Crystal	Symmetry	Method	Result	measured
GdCuOTe	P4/nmm, tetragonal	r2SCAN shifted to the HSE06 gap	n(E ⊥ c) at 589 nm 2.96; c-axis refractive index at 589 nm 2.91	-
UFr<sub>2</sub>Se<sub>3</sub>	Cmcm	r2SCAN+rVV10 shifted to the HSE06 gap	refractive index along the a axis at 589 nm 2.02; n$_b$(589 nm) 2.10; c-axis refractive index at 589 nm 2.14	-
ZnFeSn$_2$O$_6$	P1, triclinic	r2SCAN+U shifted to the HSE06 gap	589 nm index of refraction with vibration direction nearly normal to (001) 2.05; refractive index for 589 nm light polarised at an angle of 11° to the b-axis 2.10; refractive index at 589 nm in a direction 20° from the a axis 2.10	-
Na$_2$YScTe$_4$	P2/m, monoclinic	r2SCAN shifted to the HSE06 gap + SOC	RI (λ = 589 nm, ⊥ ab plane) 2.88; n$_b$(589 nm) 3.45; refractive index along the a axis at 589 nm 3.55	-
LiBi$_3$O$_4$I$_2$	Amm2, orthorhombic	r2SCAN shifted to the HSE06 gap + SOC	refractive index along the a axis at 589 nm 2.83; n$_b$(589 nm) 2.84; c-axis refractive index at 589 nm 2.58	-
Cs$_2$LiVO$_4$	Cmc2$_1$, orthorhombic	r2SCAN shifted to the HSE06 gap	refractive index along the a axis at 589 nm 1.81; n$_b$(589 nm) 1.80; c-axis refractive index at 589 nm 1.82	-
UK<sub>4</sub>S<sub>5</sub>	I4	r2SCAN shifted to the HSE06 gap + SOC	n(E ⊥ c) at 589 nm 2.46; c-axis refractive index at 589 nm 2.34	-
tetragonal tungsten bronze Ba$_3$ZrNb$_4$O$_{15}$	-	r2SCAN shifted to the HSE06 gap	n(E ⊥ c) at 589 nm 2.21; c-axis refractive index at 589 nm 2.20	-
YMnInTe$_3$	Pnma, orthorhombic	r2SCAN+rVV10 shifted to the HSE06 gap	refractive index along the a axis at 589 nm 3.96; n$_b$(589 nm) 4.06; c-axis refractive index at 589 nm 3.77	-
C$_{17}$H$_{20}$F$_2$N$_4$O$_3$S	P1, triclinic	r2SCAN+rVV10 shifted to the HSE06 gap	589 nm refractive index for polarization 50° off the c-axis 1.62; refractive index at 589 nm in a direction 18° from the a axis 1.73; refractive index for 589 nm light polarised at an angle of 42° to the b-axis 1.81	-
TlFe$_2$Br$_8$	C2/m, monoclinic	r2SCAN+U+rVV10 shifted to the HSE06 gap	589 nm refractive index for polarization 37° off the c-axis 2.48; refractive index at 589 nm in a direction 29° from the a axis 2.08; n$_b$(589 nm) 2.22	-
MoSe$_6$ICl$_6$	P$\bar{1}$, triclinic	r2SCAN+U+rVV10 shifted to the HSE06 gap	589 nm refractive index for polarization 25° off the c-axis 2.50; refractive index for 589 nm light polarised at an angle of 25° to the b-axis 2.74; refractive index at 589 nm in a direction 12° from the a axis 3.75	-
Mg$_2$MnNbO$_6$	P1, triclinic	r2SCAN+U shifted to the HSE06 gap	refractive index at 589 nm in a direction 52° from the a axis 2.09; 589 nm refractive index for polarization 8° off the c-axis 2.19; refractive index at 589 nm in a direction 38° from the a axis 2.26	-
KNaCu$_2$Se$_2$	P$\bar{3}$m1, trigonal	r2SCAN shifted to the HSE06 gap	n(E ⊥ c) at 589 nm 2.80; c-axis refractive index at 589 nm 2.19	-
GdMnCl6	C2	r2SCAN+U+rVV10 shifted to the HSE06 gap	589 nm refractive index for polarization 45° off the c-axis 1.87; n$_b$(589 nm) 1.90; refractive index at 589 nm in a direction 26° from the a axis 2.18	-
beta-GaS	P63/mmc	r2SCAN+rVV10 shifted to the HSE06 gap	n(E ⊥ c) at 589 nm 2.64; c-axis refractive index at 589 nm 2.62	refractive index 2.65 (beta, hexagonal layered, single crystal, at 1000 nm, in the basal plane, 300 K, optical transmission and reflection), refractive index 2.715 (at 633 nm)